InGaAsSb(11-20) surface (space group R3m), t_film = 4.4 Å; PBEsol (remark: doubtful: it includes the strain energy of another functional's geometry); surface energy 0.47 J/m²
Cs2PtC2(11-20) surface (space group P-3m1), t_film = 11.2 Å; HSE06@PBE; electron affinity 0.98 eV
anti-rutile Ti2N; r2SCAN+rVV10; density of states within about 0.2 eV of the Fermi level 0.448 states/eV per atom
GaAlB4N6 (space group Cm), neutral N vacancy (site 4 of 6), 36-atom cell; PBE (remark: doubtful: the moment doesn't fit the electron count, so bands are partly filled on this k-mesh); calculated widest gap near the Fermi level 1.517 eV; calculated gap between filled and empty levels 0.000 eV
vacancy-ordered double perovskite Cs2SnCl6; HSE06@PBE; calculated smallest direct gap 3.954 eV [expt.: optical gap 3.97 eV (cubic vacancy-ordered double perovskite, powder, UV-visible reflectance/absorption)]
Mg7ZnO8 (space group Cmmm), v_Mg⁰ center (site 3 of 4), 64 atoms/cell; r2SCAN; net spin moment of the cell 2 μB; largest spin moment on one atom 0.220 μB
cubic InP (space group F-43m), v_P⁰ center, 32-site supercell, μ_In at the In-rich limit; PBEsol; defect formation energy 2.26 eV
Al5PAs3Sb(11-20) surface (space group R3m), t_film = 4.0 Å; HSE06; calculated smallest direct gap 2.661 eV
Cs2PbSnBrCl5 (space group P4/mmm); PBEsol; energy of formation -1.50 eV per atom
ScCl3 (space group R-3), sheet, layer count 2; PET-OMat-S+D3(BJ) (machine-learned potential); cleavage energy 0.19 J/m²
orthorhombic SnSe (space group Pnma), sheet, layer count 2; r2SCAN; ionization potential 4.63 eV [expt.: SnSe (orthorhombic (GeS-type, Pnma)): ionisation energy 4.92 eV ((100) face, XPS secondary cut-off)]
TiZrCN (space group R3m); rev-vdW-DF2; density of states within about 0.4 eV of the Fermi level 0.335 states/eV per atom
InAlGa2O6 (space group R3); SevenNet-l3i5 (machine-learned potential); elastic Debye temperature 561.1 K
CuBi (space group P63/mmc), Sb_Bi center, 1 of 16 replaced; PBE (remark: doubtful: it includes the strain energy of another functional's geometry); substitution energy -0.12 eV
alpha-Bi2Se3, As_Se center (3-fold site), dopant: As, 4.76%; HSE06 (remark: doubtful); net spin moment of the cell 0.244 μB; largest spin moment on one atom 0.045 μB
MoSTe (space group R3m), sheet, layer count 2; HSEsol; calculated band gap 0.41 eV
MnGeO3 ilmenite, H_i⁰ center, 40 atoms/cell; PBEsol; net spin moment of the cell 0.927 μB; largest spin moment on one atom 4.391 μB
CdZn3O4 (space group Cm), Y substituting for Zn (site 5 of 6), 1 in 12; PBE; substitution energy -4.24 eV
WMoTe4 (space group Pmma), sheet, 2 layers; PBEsol; electron affinity 3.77 eV
Co3Al4(001) surface (space group C2/m), t_film = 13.5 Å; PBEsol; mean distance to the nearest neighbour 2.364 Å; distance between the film's outermost nuclei 11.89 Å; shortest distance between two atoms 2.329 Å
MgZn3S4 (space group P3m1), v_Mg⁰ center, 32 atoms/cell; PBEsol (remark: doubtful: the moment doesn't fit the electron count, so bands are partly filled on this k-mesh); net spin moment of the cell 0.650 μB; largest spin moment on one atom 0.090 μB
Nb2CrB2 (space group P4/mbm), N_i⁰ center, 30 atoms/cell; r2SCAN; density of states within about 0.4 eV of the Fermi level 0.389 states/eV per atom
Zn5S2Se2Te (space group I-4m2); SevenNet-l3i5+D3(BJ) (machine-learned potential); bulk modulus 68 GPa
ZrSnS2Se2 (space group P2/m), sheet, layer count 3; PBE+D3(BJ); work function 6.08 eV